Simulation summary

KLiBrI (R3m), at 1.5 GPa by MACE-MPA-0 (machine-learned potential) -> cell volume per atom 29.9 Å3/atom
HfO2 (P42/nmc) by WC -> cell volume per atom 10.9 Å3/atom [experiment: HfO2 (P21/c): volume = 11.53 Å³/atom (diffraction)]
ScZnGe (P-62m, hexagonal) by DFT-PBEsol -> cell volume per atom 17.0 Å3/atom
nickelous oxide (NiO) (R-3m, rhombohedral) by SevenNet-l3i5 (machine-learned potential) -> cell volume per atom 9.4 Å3/atom [experiment: NiO (Fm-3m): volume = 9.08 Å³/atom (diffraction)]
wurtzite magnesium monoxide by RPBE -> cell volume per atom 12.8 Å3/atom [experiment: MgO (Fm-3m): volume = 9.33 Å³/atom (298 K, diffraction)]
Cr$_4$Co$_2$B (Fd-3m, cubic) by DFT-PBE -> cell volume per atom 10.8 Å3/atom
GaAlS$_3$ (Cc, monoclinic), -0.75% biaxial strain in the (001) plane by DFT-PBEsol -> cell volume per atom 21.0 Å3/atom
AgCuAl (P3m1, trigonal) by PET-OMat-S (machine-learned potential) -> cell volume per atom 15.1 Å3/atom
Mg$_3$S$_2$Se (I4/mmm, tetragonal) by TPSS -> cell volume per atom 18.8 Å3/atom
Mg$_2$CaHgO$_4$ (R3m, rhombohedral) by DFT-PBE -> cell volume per atom 12.1 Å3/atom
CaCu5-type LaCo$_5$ (P6/mmm, hexagonal) by DFT-PBE -> cell volume per atom 14.5 Å3/atom [experiment: volume = 14.96 Å³/atom (diffraction)]
CoNiB (Ima2, orthorhombic) by BLYP (remark: doubtful) -> cell volume per atom 9.1 Å3/atom
Rh2O3 (R-3c), +1.6% biaxial strain in the (0001) plane by SevenNet-0+D3(BJ) (machine-learned potential) -> cell volume per atom 10.9 Å3/atom
rock-salt potassium fluoride, +1% uniaxial strain along [001] by DFT-PBEsol -> cell volume per atom 18.8 Å3/atom [experiment: unstrained KF (Fm-3m): volume = 19.11 Å³/atom (diffraction)]
WMoTe4 (P-6m2) by optB88-vdW -> cell volume per atom 26.6 Å3/atom
TaMoN$_2$ (P-3m1, trigonal), +1.6% biaxial strain in the (10-10) plane by LAK -> cell volume per atom 10.9 Å3/atom